DFT results

[MACE-MPA-0 (machine-learned potential)] Sr2HfTiO6 (space group Pmm2, #25) (remark: without LO-TO splitting): highest Γ-point phonon frequency = 776 cm-1
[CHGNet 0.3.0 (machine-learned potential)] Mn3TeO6 (space group R-3) (remark: not the ground state): mean atomic volume = 12.6 A^3/atom; vs observed: volume = 12.11 Å³/atom (293 K, diffraction)
[DFT (PBE)] HfPt5 (space group F-43m, #216), at 10 GPa: mean atomic volume = 16.2 A^3/atom
[DFT (PBE)] ZrGa8 (space group I4/mmm): mean atomic volume = 18.3 A^3/atom